{"compound": "orthorhombic BaSr₅Si₂O₁₀", "space_group": "Fmm2, #42", "system": "-2.4% isotropic strain within the (001) plane", "method": "GGA-PBEsol", "volume [Å³/atom]": 14}
{"compound": "monoclinic Cs₆B₂S₅O", "space_group": "Pm, #6", "method": "MACE-MPA-0 (machine-learned potential)", "volume [Å³/atom]": 49}
{"compound": "tetragonal Pt₄Al", "space_group": "I4/m, #87", "method": "PET-OMat-S (machine-learned potential)", "volume [Å³/atom]": 15}
{"compound": "trigonal Ca₃Hf₂PbO₉", "space_group": "P-3m1, #164", "method": "PBEsol0", "volume [Å³/atom]": 14}
{"compound": "Ba2CdCu", "space_group": "R3m", "method": "GGA-PBEsol", "volume [Å³/atom]": 39}
{"compound": "monoclinic AuAlS₂", "space_group": "C2/c, #15", "system": "+0.75% isotropic strain within the (001) plane", "method": "GGA-PBEsol", "volume [Å³/atom]": 19}
{"compound": "BaCdOSe", "space_group": "P63mc", "system": "-0.75% biaxial strain in the (0001) plane", "method": "r2SCAN+D4", "volume [Å³/atom]": 25}
{"compound": "InVO4", "space_group": "F-43m", "method": "r²SCAN", "volume [Å³/atom]": 26, "lab value": "InVO4 (Cmcm): volume = 13.53 Å³/atom (diffraction)"}